DFT results

SiSSe (space group C2/m) | LDA | calculated E_g^dir 2.595 eV
zirconium orthogermanate (ZrGeO₄) (space group Cmmm), biaxial ε_∥ = +1.5%, (001) plane | LDA | calculated E_g^dir 1.258 eV
InCuSSe (space group I2₁2₁2₁) | HSE06 | calculated E_g^dir 1.081 eV; vs expt.: InCuSSe (I-42d): band gap 1.25 eV (powder, diffuse reflectance)
Cd2HfSnO6 (space group R3), -3% biaxial strain in the (0001) plane | HSE06 | calculated E_g^dir 3.784 eV
Pb₂SrCs₂Se₄ (space group C2/m), biaxially strained by -1.5% in the (001) plane, cell otherwise fixed | r2SCAN | calculated E_g^dir 1.447 eV
BaSe₂S (space group P-42₁m), uniaxial strain ε = -1% along [100] | HSE06 | calculated E_g^dir 1.957 eV | strain energy 0.263 meV/atom | uniaxial stress (tension positive) -0.297 GPa
NbAg₃O₄ (space group Imm2) | r2SCAN (remark: doubtful: it relaxed to a cell whose proportions differ from the given one's by over 8%) | calculated E_g^dir 0.703 eV
SOCl2 (space group P21/m), at 2 GPa | r2SCAN+D3(BJ) | calculated E_g^dir 3.732 eV
ordered Cd₀.₅Hg₀.₂₅Zn₀.₂₅S (space group P3m1) | DD-RSH-CAM | calculated E_g^dir 2.095 eV
GaAl5P5Sb (space group P3m1), on the lattice of GaAl5As5Sb | HSE06 | calculated E_g^dir 0.623 eV
SrCaTe2 (space group P4/mmm) | DD-RSH-CAM | calculated E_g^dir 2.716 eV
Cu₂SiSe₃ (space group Cmc2₁) | HSE06 | calculated E_g^dir 1.819 eV
strontium hexafluorozirconate (SrZrF₆) (space group Fm-3m) | HSE06 | calculated E_g^dir 9.338 eV
CdRb₃H₅ (space group I4/mcm), using the Cs₃CdH₅ cell parameters | HSE06 | calculated E_g^dir 4.255 eV
InNbO3 (space group P4mm) | AM05 (remark: doubtful: the result may owe much to the strain of another method's geometry) | calculated E_g^dir 1.921 eV
Ruddlesden-Popper Ba2ZrO4 (space group I4/mmm), at 12 GPa | HSE06 | calculated E_g^dir 4.835 eV